## HgInPt (P3m1), P3m1 ordering, 67% unlike pairs
LAK results
remark: doubtful: it includes the strain energy of another functional's geometry
ΔE_f: -0.15 eV per atom

## CaO6Sn2Sr (P4/mmm)
r2SCAN results
ΔE_f: -2.39 eV per atom

## NiPt (P-6m2)
PBEsol results
ΔE_f: -0.01 eV per atom
expt.: NiPt (P4/mmm): formation enthalpy -19 kJ/mol (298 K, calorimetry)

## LaO2TeTi (P4/mmm)
MACE-MPA-0 (machine-learned potential) results
ΔE_f: -1.88 eV per atom

## Ba2CuSe3 (P-6)
r2SCAN results
ΔE_f: -1.23 eV per atom

## Bi4Ca2MnSc (P-4m2)
r2SCAN results
remark: doubtful: it includes the strain energy of another functional's geometry
ΔE_f: -0.58 eV per atom

## C2NbSi (Pm)
PBE results
remark: doubtful: it includes the strain energy of another functional's geometry
ΔE_f: 0.06 eV per atom

## AlB5N4As2 (Cm)
PET-OMAD-S (machine-learned potential) results
ΔE_f: -0.40 eV per atom

## SSeSn2 (R-3m)
SevenNet-0 (machine-learned potential) results
ΔE_f: -0.42 eV per atom

## BiNb (I41md)
LDA results
ΔE_f: 0.28 eV per atom

## Mo3N4Ta (C2/m)
revPBE+SOC results
remark: doubtful: it includes the strain energy of another functional's geometry
ΔE_f: -0.36 eV per atom

## Zn3InGaO6 (R3m)
PBEsol results
ΔE_f: -1.65 eV per atom

## P2TaV (Pmm2)
PBE results
ΔE_f: -0.85 eV per atom

## As6B3Ga2Sc (P3m1)
PET-OMAD-S (machine-learned potential) results
ΔE_f: -0.04 eV per atom

## InTi (Pm-3m)
MACE-MPA-0 (machine-learned potential) results
ΔE_f: -0.02 eV per atom

## AsNb2P3Ta2 (Cm)
optB88-vdW results
remark: doubtful: it includes the strain energy of another functional's geometry
ΔE_f: -0.85 eV per atom

## barium iron niobate (Ba2FeNbO6) (P4/mmm)
PBEsol results
remark: not the ground state
ΔE_f: -2.58 eV per atom

## As2InN4Y (P-4m2)
PET-OMAD-S (machine-learned potential) results
ΔE_f: -0.10 eV per atom

## O6Si2Sn (C2)
PBEsol results
ΔE_f: -2.33 eV per atom

## MgAuBi (P4/nmm)
PBEsol results
ΔE_f: -0.24 eV per atom

## O2PbSTi (P4/mmm)
PBE results
ΔE_f: -1.73 eV per atom

## NbO6Sr2Ti (P4/mmm)
LDA results
remark: doubtful: it includes the strain energy of another functional's geometry
ΔE_f: -3.41 eV per atom

## HfMgO12Sc6 (C2)
PW91 results
remark: doubtful: it includes the strain energy of another functional's geometry
ΔE_f: -3.40 eV per atom

## CoIrNiSi6 (Imm2)
MS2 results
remark: doubtful: it includes the strain energy of another functional's geometry
ΔE_f: -0.29 eV per atom